Calculated properties

## InGaAlSb3 (Cc)
PBEsol results
lowest optical-branch frequency at the BZ center (negative for an imaginary mode): 37.38 1/cm

## MgZn3Se2Te2 (Pm)
DD-r²SCANH results
theoretical minimum vertical band gap: 2.246 eV

## zeta′-Au5Sn, at a pressure of 20 GPa
vdW-DF-cx results
lowest optical-branch frequency at the BZ center (negative for an imaginary mode): 70.85 1/cm

## Cs2KRbTe2 (P-4m2)
B3PW91 results
theoretical energy band gap: 3.04 eV

## RbKCu2O2 (Amm2)
HSE06 results
atomic volume: 23.3 Å^3/atom

## Sr4BeCdP2As2 (Pm)
r²SCAN results
mh* (harmonic average over directions): 0.236 m₀

## W4Se5STe2 (P1)
SevenNet-0+D3(BJ) (machine-learned potential) results
atomic volume: 21.1 Å^3/atom

## SrLaPt2Zn2 (P-3m1)
MACE-MPA-0 (machine-learned potential) results
atomic volume: 23.7 Å^3/atom

## rhombohedral BaBiO3 (R-3), +1.5% equibiaxial strain in (11-20)
r²SCAN+rVV10 results
atomic volume: 16.6 Å^3/atom
experimental value: unstrained BaBiO3 (R-3): volume 16.52 Å³/atom (diffraction)

## Zn5S3SeTe (Imm2)
Stillinger-Weber (force field) results
remark: without LO-TO splitting
highest optical phonon frequency at Γ: 446 1/cm

## GeSnS3Te (P3m1), -0.5% equibiaxial strain in (0001)
r²SCAN+D3(BJ) results
atomic volume: 22.9 Å^3/atom

## SrGaSi (P-6m2)
GAM results
DOS near EF (about ±0.4 eV): 0.386 states/eV per atom

## WTi5C3N3 (P4mm)
PET-MAD-S 1.6 (machine-learned potential) results
lowest optical-branch frequency at the BZ center (negative for an imaginary mode): 72.09 1/cm

## Sc2Ni8AlIn (Immm)
r²SCAN results
formation energy per atom: -0.36 eV/atom

## NaLi2TaSSe3 (Cm)
r²SCAN results
low-frequency dielectric constant: 3.8

## In2Ga2N3Sb (R3m), at a pressure of 16 GPa
PBEsol results
theoretical energy band gap: 0.00 eV

## TiTa2Si2C5 (P3m1)
HSE06 results
formation energy per atom: -0.13 eV/atom

## Ti5Te (C2/m)
HSE06 results
theoretical energy band gap: 0.00 eV

## KYF4 (P4/mmm)
PBEsol results
theoretical minimum vertical band gap: 7.093 eV

## LaYRhGe (Amm2)
PET-MAD-S 1.6 (machine-learned potential) results
shear modulus (VRH average): 30.34 GPa
Hill-averaged Young's modulus: 79.95 GPa
ν (Hill average): 0.317
vL (polycrystal): 4.013 km/s
polycrystalline transverse sound velocity: 2.076 km/s
elastic-constant Debye temperature TD: 240.6 K

## Sr2Au2AsPO8 (Amm2)
mBEEF results
CBM effective mass: 0.45 m₀

## CoPdNi4 (Cmmm)
BLYP results
DOS near EF (about ±0.2 eV): 1.405 states/eV per atom
spin polarisation in the vicinity of the Fermi level: -80.05 %
largest on-site spin moment: 1.794 μ_B

## ordered Mg0.5Zn0.5O (P-4m2), at a pressure of 4.5 GPa
PET-OMAD-S (machine-learned potential) results
isotropic average of the lattice thermal conductivity tensor at 300 K: 40.27 W/(m·K)
phonon thermal conductivity κph in the plane normal to c at 300 K: 44.25 W/(m·K)
c-axis lattice thermal conductivity at 300 K: 32.31 W/(m·K)
orientation-averaged phonon thermal conductivity at 300 K for isotopically pure material: 44.06 W/(m·K)

## Ca2InSbO6 (C2/m), +1.6% biaxial strain in the (100) plane
optPBE-vdW results
atomic volume: 13.4 Å^3/atom